Simulation summary

When Mg<sub>2</sub>Hf<sub>2</sub>Nb (space group I4/mmm, tetragonal) is calculated with SCAN, the N(E) within ~0.2 eV of E<sub>F</sub> is 0.687 states/eV per atom.
We ran PET-MAD-S 1.6 (machine-learned potential) on PbHg<sub>2</sub>ZnTe<sub>4</sub> (space group R3m, rhombohedral) (remark: without LO-TO splitting) and found that its ω<sub>max</sub>(Γ) is 121 cm⁻¹.
When RaCrS<sub>2</sub> (space group P4/nmm, tetragonal) (+3% (001) biaxial strain) is calculated with TASK, the magnetic moment is 1.00 μ_B/atom.
We ran GGA-PBEsol on VWB<sub>4</sub> (space group Pmmm, orthorhombic) and found that its N(E) within ~0.2 eV of E<sub>F</sub> is 0.444 states/eV per atom, its G<sub>H</sub> is 196.7 GPa, its Hill Young's modulus E<sub>H</sub> is 490.3 GPa, its Hill-averaged Poisson ratio is 0.247, its longitudinal acoustic velocity (polycrystalline average) is 7.894 km s⁻¹ and its transverse elastic wave velocity in the polycrystal is 4.578 km s⁻¹.
When bismuth (space group Pnma, orthorhombic) (6 GPa) is calculated with LDA, the average volume per atom is 28.3 Å³/atom. In experiments on Bi (R-3m) at ambient pressure, the volume is 35.38 Å³/atom (diffraction).
When FePt2Ag (space group P4/mmm) is calculated with WC, the magnetic moment is 0.86 μ_B/atom.
When SnSSe (space group C2/m, monoclinic) is calculated with r2SCAN+D3(BJ), the average volume per atom is 24.7 Å³/atom.
When Ni<sub>5</sub>Si (space group Cmmm, orthorhombic) (without spin polarization) is calculated with LDA (VWN), the N(E) within ~0.4 eV of E<sub>F</sub> is 1.214 states/eV per atom.
When Cd4AsSe2I (space group Aem2) is calculated with revTPSS (remark: doubtful: it includes the strain energy of another functional's geometry), the relative energy E<sub>rel</sub> (reference: I-42m ordering) is 2.307 meV per atom.
We ran r2SCAN+rVV10 on Mo<sub>2</sub>TiS<sub>6</sub> (space group P-31m, trigonal) and found that its average volume per atom is 18.1 Å³/atom.
When Pd3NiAu2 (space group P4/mmm) (spins alternating (100) planes) is calculated with BLYP, the N(E) within ~0.4 eV of E<sub>F</sub> is 1.089 states/eV per atom and the max. atomic spin moment m<sub>s</sub> is 0.683 μ_B.
When Sr<sub>2</sub>Ni<sub>2</sub>SnSi<sub>3</sub> (space group Cm, monoclinic) (uniaxial [100] strain of +1.5%, laterally clamped) is calculated with SG4, the N(E) within ~0.4 eV of E<sub>F</sub> is 0.469 states/eV per atom.
When Zr<sub>4</sub>WGe<sub>3</sub> (space group I4/mcm, tetragonal) is calculated with vdW-DF3-opt1, the N(E) within ~0.4 eV of E<sub>F</sub> is 0.598 states/eV per atom.
We ran r²SCAN on FePt<sub>3</sub>Ni<sub>4</sub> (space group Immm, orthorhombic) and found that its magnetic moment is 0.95 μ_B/atom.
When Au2AgIn2Sn (space group R3m) (-2.4% biaxial strain in the (0001) plane) is calculated with PET-MAD-S 1.6 (machine-learned potential), the total energy per atom referenced to zero strain is 6.873 meV per atom and the mean in-plane stress (negative in compression) is -1.992 GPa.
We ran mBJ on BeSc<sub>2</sub>SiN<sub>4</sub> (space group I-42m, tetragonal) and found that its electron band mass is 0.63 mₑ.